Calculated properties

PbHfO3 in Ima2 | r2SCAN meta-GGA | enthalpy of formation -2.70 eV/atom
Mg₂BeHgZn₂Te₆ in C2 | mBJ | calculated E_g 1.98 eV
LaLu₃S₈ in P1 | rev-vdW-DF2 | electron effective mass m* 0.43 m_e
PdHgF6 in R-3 | RPA@r²SCAN | enthalpy of formation -1.33 eV/atom
TiZr₄ in I4/m | HSE06 hybrid DFT | calculated E_g 0.00 eV
beta-tin in I4₁/amd, +1.5% uniaxial strain along [110] | r2SCAN meta-GGA | average transverse strain -0.471 %
InNbO4 in Pnc2 | r2SCAN meta-GGA | enthalpy of formation -2.49 eV/atom
Sc₂Nb₂SnGe in Imma | HISS+SOC (remark: doubtful: the cell and its end members may not have kept one structure) | mixing enthalpy with respect to P4/nmm ScNbGe and P4/nmm ScNbSn 25.97 meV per atom
AlB2-type HfB2 in P6/mmm | TPSS | V/N 9.8 Å³/atom; vs measured: volume = 9.90 Å³/atom (diffraction)
ZnAlAsS in R3m, +2% biaxial strain in the (10-10) plane | HSEsol | calculated lowest direct band-gap energy E_dir 1.860 eV
Ce3CrN in Pm-3m | MACE-MPA-0 (machine-learned potential) | K_0 66 GPa
TaPt5 in C2/m, -3% biaxial strain in the (001) plane | r2SCAN meta-GGA | lowest optical-branch frequency at the BZ center (negative for an imaginary mode) 102.9 cm⁻¹
Ta₃Ir₂NiZnAl₂ in Amm2 | GGA-PBEsol (remark: doubtful) | room-temperature resistivity 106.1 μΩ cm
ZrAuCu in I4mm | HSE06 hybrid DFT | DOS within ~0.2 eV of E_F 0.230 states/eV per atom | Fermi velocity averaged over the Fermi surface 2.238 10⁵ m/s
Al3GaO4 in P1, +2.4% uniaxial strain along [001], other dimensions held | SCAN+rVV10 | calculated lowest direct band-gap energy E_dir 2.935 eV
marcasite-type FeSe2 in Pnnm, +2% biaxial strain in the (010) plane | GGA-PBEsol (remark: without LO-TO splitting) | ω_max(Γ) 312 cm⁻¹